Simulation summary

cubic MgZnPt6O8 (Pm-3) by DFT-PBE -> mean atomic volume 12.1 Å^3/atom
HfFe6Ga6 (Immm) by DFT (LDA) -> calculated band gap 0.00 eV
2H-MoTe2 (P6_3/mmc), (0001)-plane biaxial strain: +4.5%, cell clamped out of plane by HSE06@PBE -> calculated minimum direct band gap 1.202 eV [measured: unstrained MoTe2 (P63/mmc): smallest direct gap 1.03 eV (room-temperature photoluminescence)]
Bi2SbSe3 (P3m1) by PBE+D3(BJ) -> mean atomic volume 28.3 Å^3/atom
tetragonal BaMgHfZrO6 (I-4) by MACE-MPA-0 (machine-learned potential) -> wavenumber of the lowest-lying optical phonon at the Brillouin zone centre (negative if imaginary) -139.9 cm^-1
hexagonal WMo2ReS8 (P-6m2) by PBE+D3(BJ) -> lattice parameter a 3.147 Å, unit-cell edge length c 24.00 Å, density 6.602 g/cm³, ⟨d_NN⟩ 2.400 Å, minimum first-shell coordination distance d_min of Re 2.395 Å, distance from rhenium to the furthest atom in its first coordination sphere 2.395 Å
zinc-blende CdS (F-43m) by DFT-PBEsol -> lattice parameter a 5.826 Å, density 4.853 g/cm³, ⟨d_NN⟩ 2.523 Å [measured: a = 5.818 Å, density 4.82 g/cm³ (cubic)]
hexagonal NbFe6Pb6 (P6/mmm) by LDA (VWN) -> mean density of states in a window of roughly ±0.4 eV centred on E_F 0.954 states/eV per atom, spin polarization P close to the Fermi level -38.60 %, largest local spin magnetic moment μ_spin 2.357 Bohr magnetons
monoclinic CSi2N4 (P2_1/m), uniaxial [010] strain of +2% by MACE-MPA-0 (machine-learned potential) (remark: without LO-TO splitting) -> highest Γ-point phonon frequency 950 cm^-1
MnRh3B2C2 (P-6m2), +2.4% uniaxial strain along [0001] by DFT-r2SCAN -> calculated band gap 0.00 eV
tetragonal Pb3V2O7 (I4/mmm) by DFT-r2SCAN -> formation energy per atom -1.89 eV per atom
orthorhombic SrPbTi2O6 (Pmm2), +1.5% [001]/[100] shear strain by DFT-PBEsol -> low-frequency dielectric constant 135.2 [measured: unstrained SrPbTi2O6 (alloy, P4mm): static permittivity 813 (298 K, dielectric measurement at 100 Hz)]
O3-type NaCrS2, under biaxial strain of -2% in the (0001) plane by B3LYP -> calculated band gap 2.76 eV
In3Ga2N4As (Imm2) by DFT-PBEsol -> mean atomic volume 15.8 Å^3/atom
cubic Zn6MnO8 (Fm-3m) by DFT-r2SCAN (remark: without LO-TO splitting) -> highest Γ-point phonon frequency 598 cm^-1
orthorhombic GePbCSn (Pmm2) by DFT-PBEsol -> mean atomic volume 23.8 Å^3/atom
orthorhombic ordered InP0.75Sb0.25 (Amm2), uniaxial [010] strain of +2.4% by SevenNet-0 (machine-learned potential) -> total energy per atom referenced to zero strain 2.259 meV/atom, axial stress under uniaxial loading (tensile positive) 1.027 GPa
tetragonal Ti2Rh (I4/mcm) by DFT-PBEsol -> mean atomic volume 15.9 Å^3/atom
rhombohedral B2NP (R3m) by MS2 -> average electron effective mass 0.40 m_e
trigonal ordered GaSe0.25S0.75 (P3m1), under biaxial strain of -0.8% in the (0001) plane by DFT (LDA) -> mean atomic volume 21.3 Å^3/atom
TiPS3, freestanding sheet by DFT (LDA) -> calculated band gap 0.00 eV
rhombohedral ordered Sn0.0625Ge0.1875Si0.75 (R3m) by PET-MAD-S 1.6 (machine-learned potential) -> modulus of rigidity (Hill average) 48.59 GPa, aggregate Young's modulus Y (VRH) 121.1 GPa, c11 150.1 GPa, c12 47.83 GPa, c13 38.84 GPa, c33 165.4 GPa
rhombohedral ordered Mg0.5Zn0.5O (R3m), under biaxial strain of +1.2% in the (0001) plane by r2SCAN+D3(BJ)-ATM (remark: doubtful) -> hole effective mass m_h* harmonically averaged over directions 0.802 m_e
trigonal CdHgBe2S4 (P3m1) by DFT-HSE06 -> calculated band gap 1.89 eV
trigonal ordered InAs0.5Sb0.5 (P3m1), under uniaxial strain of +3% in the [0001] direction, other dimensions fixed by DFT-PBE -> total energy per atom referenced to zero strain 6.751 meV/atom, axial stress under uniaxial loading (tensile positive) 2.434 GPa
monoclinic YInN2 (Cm), under biaxial strain of +1.2% in the (010) plane by DFT-PBEsol -> mean atomic volume 13.7 Å^3/atom
hexagonal NbMoPt6 (P-6m2), uniaxial [0001] strain of +2% by PET-OMat-S (machine-learned potential) -> mean atomic volume 15.9 Å^3/atom
HfWO5 (Pmn21) by WC (remark: doubtful: it includes the strain energy of another functional's geometry) -> formation energy per atom -2.78 eV per atom
orthorhombic Mo3ReS8 (Pmm2), under biaxial strain of -2% in the (010) plane by rev-vdW-DF2 -> mean atomic volume 17.2 Å^3/atom
fcc Pt by PET-OMAD-S (machine-learned potential) -> modulus of rigidity (Hill average) 39.67 GPa, aggregate Young's modulus Y (VRH) 113.3 GPa, c11 296.9 GPa, c12 246.9 GPa, c44 54.09 GPa, ν_H 0.428 [measured: shear modulus 62 GPa, Young's modulus 172 GPa (fcc), C11 346.7 GPa (cubic, single crystal), C12 250.7 GPa (cubic, single crystal), C44 76.5 GPa (single crystal, 300 K), Poisson's ratio 0.39 (298 K)]
ordered TiCl1.5Br1.5, freestanding sheet, ε_biax = +2% in plane by DFT-HSE06 -> largest local spin magnetic moment μ_spin 0.912 Bohr magnetons
zincblende ZnS, uniaxial [110] strain of +0.5% by DFT-PBE -> low-frequency dielectric constant 9.4 [measured: unstrained ZnS (sphalerite, F-43m): static permittivity 8.3 (at 10^12 Hz)]